DFT results

We ran PET-OMat-S (machine-learned potential) on NbMoN₂ [P6̄m2] and found that its mean atomic volume is 10.6 Å^3/atom.
When TiSiGe [Amm2] (-1.5% biaxial strain in the (010) plane) is calculated with r²SCAN, the mean atomic volume is 14.8 Å^3/atom.
When Ag₇In [Pmmm] is calculated with PBEsol, the mean atomic volume is 17.3 Å^3/atom.
We ran Stillinger-Weber (force field) on ordered Hg₀.₆Zn₀.₄S₀.₄Te₀.₆ [Imm2] and found that its mean atomic volume is 27.5 Å^3/atom.
When Nb₃VAs₄Te₄ [C2] (at a pressure of 2 GPa) is calculated with SevenNet-l3i5 (machine-learned potential), the mean atomic volume is 20.4 Å^3/atom.
We ran MACE-MPA-0 (machine-learned potential) on PtPd₂Ni₆ [C2/m] and found that its mean atomic volume is 12.6 Å^3/atom.
Experiment gives unstrained In2Te3 (F-43m) a volume of 35.18 Å³/atom (diffraction). When Bi2Te3-type In2Te3 [R-3m] (+1.5% uniaxial strain along [11-20]) is calculated with rVV10, the mean atomic volume is 32.4 Å^3/atom.
When Ru₇Si₂O₁₂ [C2/c] is calculated with PBEsol, the mean atomic volume is 10.3 Å^3/atom.
When NbSe₃ [P2₁/m] is calculated with r2SCAN+D3(BJ), the mean atomic volume is 21.2 Å^3/atom.
When SrNi2Ga2 [Fddd] is calculated with HSE06, the mean atomic volume is 18.8 Å^3/atom.
When Zn₂GePbP₄ [I4̄] is calculated with r²SCAN, the mean atomic volume is 21.8 Å^3/atom.
We ran r²SCAN on Ti₃TaAl₂N₂ [P3̄m1] (P3̄m1 ordered phase, 0% dissimilar pairs) and found that its mean atomic volume is 13.2 Å^3/atom.
We ran HSE06 on D022 ZrAl₃ and found that its mean atomic volume is 17.5 Å^3/atom.
When NiRu [Pm3̄m] is calculated with LDA, the mean atomic volume is 11.6 Å^3/atom.
When Ba2NiPtSe6 [P-3m1] is calculated with PET-OMAD-S (machine-learned potential), the mean atomic volume is 24.3 Å^3/atom.
We ran PBEsol on Zn3CuS4 [P-43m] and found that its mean atomic volume is 18.6 Å^3/atom.
As measured, C9H3Cl2NO2S (C2/c) at ambient pressure has a volume of 13.11 Å³/atom (120 K, diffraction). We ran rVV10 on C₉H₃Cl₂NO₂S [C2/c] (at a pressure of 3 GPa) and found that its mean atomic volume is 11.2 Å^3/atom.
When CsRbOsO₄ [I4̄] is calculated with BLYP, the mean atomic volume is 28.8 Å^3/atom.
When V₅Mn₄Cu [P4/mmm] (at a pressure of 9 GPa) is calculated with PBEsol, the mean atomic volume is 11.2 Å^3/atom.
We ran HSE06 on Fe₄ZnGaN₂ [P6̄m2] (remark: doubtful: the cell isn't fully relaxed) and found that its mean atomic volume is 11.3 Å^3/atom.
Measurements on unstrained NbNi3 (I4/mmm) find a volume of 12.14 Å³/atom (diffraction). When γ''-NbNi3 [I4/mmm] (-1% uniaxial strain along [001]) is calculated with PBEsol, the mean atomic volume is 11.9 Å^3/atom.
When CH3SiNO [Pnma] (at 2 GPa) is calculated with rVV10, the mean atomic volume is 10.8 Å^3/atom.
We ran LDA on PbS₂ [P6₃mc] (remark: doubtful: it relaxed to a cell whose proportions differ from the given one's by over 8%) and found that its mean atomic volume is 22.3 Å^3/atom.
We ran r²SCAN on Mg2CuAl [P63/mmc] and found that its mean atomic volume is 17.3 Å^3/atom.
We ran SG4 on NiHgC₆N₆ [Fm3̄m] and found that its mean atomic volume is 22.2 Å^3/atom.
We ran CHGNet 0.3.0 (machine-learned potential) on IrWO₄ [I4₁md] (ε_[100] = -1.6%, uniaxial) and found that its mean atomic volume is 11.5 Å^3/atom.
When ordered Sn₀.₅Si₀.₅P [I4̄2d] is calculated with PET-MAD-S 1.6 (machine-learned potential), the mean atomic volume is 21.6 Å^3/atom.
When CoNi5Cu4 [P4/mmm] is calculated with SOGGA, the mean atomic volume is 10.6 Å^3/atom.
We ran MS2 on AgRu [P4/mmm] (remark: doubtful) and found that its mean atomic volume is 15.2 Å^3/atom.
When Ta3Rh [Cmcm] is calculated with HSE06, the mean atomic volume is 16.7 Å^3/atom.
We ran rVV10 on C₆Cl₄Se₆Ru₂ [C2/m] (at a pressure of 2 GPa) and found that its mean atomic volume is 24.3 Å^3/atom.
When Ir2Si3 [P-4c2] is calculated with PBEsol, the mean atomic volume is 14.3 Å^3/atom.